DFT results

r²SCANh predicts that BaTi(AsO4)2 [C2/m] has a computed min. direct gap of 4.07 eV, a density of 4.36 g cm⁻³ and an energy relative to competing phases of -24 meV per atom.
r²SCANh predicts that Li3AlGeO5 [Pna21] has a computed min. direct gap of 5.93 eV, a density of 3.25 g cm⁻³ and an energy relative to competing phases of 0 meV per atom.
HSE06 hybrid DFT gives Cs4MgI6 [Im-3m] a computed min. direct gap of 4.45 eV.
r2SCAN meta-GGA predicts that thorium orthogermanate [I41/amd] has a computed min. direct gap of 4.88 eV.
r2SCAN meta-GGA gives NaEuPO4 [C2/m] a computed min. direct gap of 0.52 eV.
HSE06 hybrid DFT gives Tl3HgNbO5 [Cm] a computed min. direct gap of 1.56 eV.
HSE06 hybrid DFT gives Cs2Ra2Pt3 [I213] a computed min. direct gap of 1.42 eV.
HSE06 hybrid DFT predicts that Rb2PdI2Br4 [I4/mmm] has a computed min. direct gap of 1.31 eV.
HSE06 hybrid DFT predicts that TlSrIO6 [P-6c2] has a computed min. direct gap of 3.25 eV.
r2SCAN meta-GGA predicts that K3AlNb2O8 [P-3m1] has a computed min. direct gap of 5.15 eV.
HSE06 hybrid DFT gives K4Ta3NbO12 [R-3m] a computed min. direct gap of 3.36 eV, a density of 6.46 g cm⁻³ and an energy relative to competing phases of 4 meV per atom.
r2SCAN meta-GGA gives NiTeO4 [P21/c] a computed min. direct gap of 1.01 eV.
r2SCAN meta-GGA gives defect chalcopyrite zinc aluminum selenide a computed min. direct gap of 2.87 eV. As measured, ZnAl2Se4 (I-4) has a band gap of 3.52 eV (13 K, optical energy gap).
HSE06+D3 predicts that Rb2GeBr6 [Fm-3m] has a computed min. direct gap of 1.67 eV, a density of 4.38 g cm⁻³ and an energy relative to competing phases of -2 meV per atom.
r2SCAN meta-GGA predicts that KCuSe [P63/mmc] has a computed min. direct gap of 0.61 eV.
HSE06 hybrid DFT gives CsFe2Se3 [Cmcm] a computed min. direct gap of 2.25 eV.